First-principles data

DD-RSH-CAM predicts that GaAsS₄ (I4̄) has a theoretical band gap of 3.50 eV. PET-OMat-S (machine-learned potential) gives In₂GaP₃ (I4̄m2) (at 8 GPa) a volume of 22.2 Å³ per atom. PBEsol predicts that MoB₂ (I4₁/amd) has a volume of 8.6 Å³ per atom. Experiment gives MoB2 (P6/mmm) a volume of 8.14 Å³/atom (diffraction). LAK predicts that Ni₂AuSn (Fm3̄m) has a density of states within about 0.2 eV of the Fermi level of 0.535 states/eV per atom and a mean Fermi velocity of 6.775 10⁵ m/s. HSE12s+SOC gives Ga3Al2P2N3 (R3m) a theoretical band gap of 0.00 eV. HSE06 gives V₆Pd₂CuAu (Amm2) (-2% uniaxial strain along [001]) a theoretical band gap of 0.00 eV. LDA predicts that Ti₂Sn (P6₃/mmc) (+3% biaxial strain in the (0001) plane, other dimensions held) has a theoretical band gap of 0.00 eV. HISS predicts that RuB₂ (Pmmn) (+2.25% shear strain between [001] and [100]) has a density of states within about 0.2 eV of the Fermi level of 0.103 states/eV per atom, an energy relative to the unstrained cell of 1.962 meV/atom and a shear stress of 3.155 GPa. SevenNet-l3i5 (machine-learned potential) predicts that MnCo2Sn (Fm-3m) (-1.5% uniaxial strain along [110]) has an energy relative to the unstrained cell of 0.524 meV/atom and a uniaxial stress, positive in tension of -0.746 GPa. r2SCAN predicts that Cs₂I₂S₅O (Cm) has a mean electronic relative permittivity of 4.683 and a long-wavelength refractive index (mean over directions) of 2.164. LDA predicts that ZrGe (Cmcm) (on the lattice of ZrSi) (remark: without LO-TO splitting) has a highest zone-center phonon frequency of 288 cm⁻¹. PBEsol on HSE06 bands + spin-orbit coupling gives trigonal Se a hole mobility at 300 K (in the basal plane) of 29.08 cm²/(V s), a hole mobility at 300 K (along c) of 89.19 cm²/(V s), a hole mobility at 300 K (in the strained plane, on average) of 59.13 cm²/(V s) and a hole mobility at 300 K (normal to the strained plane) of 29.08 cm²/(V s). Experimentally, it has a hole mobility of 0.15 cm²/(V s) (trigonal, single crystal, 1e+14 carriers per cm³, 298 K, Hall mobility, approximate, thermally activated mobility, not lattice-limited, Hall effect and conductivity), a hole mobility of 28 cm²/(V s) (single crystal, along c, 300 K, magnetoconductivity up to 30 kG) and a hole mobility of 5 cm²/(V s) (gray, 298 K). PBEsol predicts that In₅C₃N (P6₃mc) has a shear modulus (Hill average) of 52.60 GPa, a Young's modulus (Hill average) of 136.3 GPa, an elastic constant C11 of 194.9 GPa, an elastic constant C12 of 98.94 GPa, an elastic constant C13 of 59.92 GPa and an elastic constant C33 of 178.7 GPa. HSE06 predicts that NaBiF4 (I41/amd) has a theoretical band gap of 6.06 eV. PET-OMat-S (machine-learned potential) predicts that Cd2HgZnS4 (R3m) (+3% uniaxial strain along [1-100], other dimensions held) has a lowest optical phonon at the zone centre (negative if imaginary) of 27.61 cm⁻¹. r2SCAN gives Sc₂TiNb₃Mo₃Ga₃ (Cmm2) a formation energy of -0.31 eV per atom. Tersoff (force field) gives SiGe3 (R3m) (remark: without LO-TO splitting) a highest zone-center phonon frequency of 435 cm⁻¹. EAM (force field) predicts that PtAg2Au (P4/mmm) has a highest zone-centre vibration of the computed cell of 200.3 cm⁻¹. optB86b-vdW gives ordered In₀.₅Ga₀.₅AsO₄ (P1̄) a theoretical smallest direct gap of 0.955 eV. PET-OMAD-S (machine-learned potential) gives In2Al2AsSb3 (P3m1) a formation energy of -0.12 eV per atom. LDA gives MgMoAu2 (P4/mmm) (on the lattice of MgMoIr2) a density of states within about 0.2 eV of the Fermi level of 0.416 states/eV per atom and a mean Fermi velocity of 5.834 10⁵ m/s. r2SCAN predicts that Zn₄AsPN₆ (Cm) (+1% biaxial strain in the (010) plane) has a volume of 11.1 Å³ per atom. r²SCAN+D3(BJ) predicts that MgSnBr6 (R-3) (-3% biaxial strain in the (0001) plane) has a theoretical smallest direct gap of 1.697 eV. HSE06 gives ordered Hf₀.₅Ti₁.₅GeC₃ (P3m1) a theoretical band gap of 1.58 eV.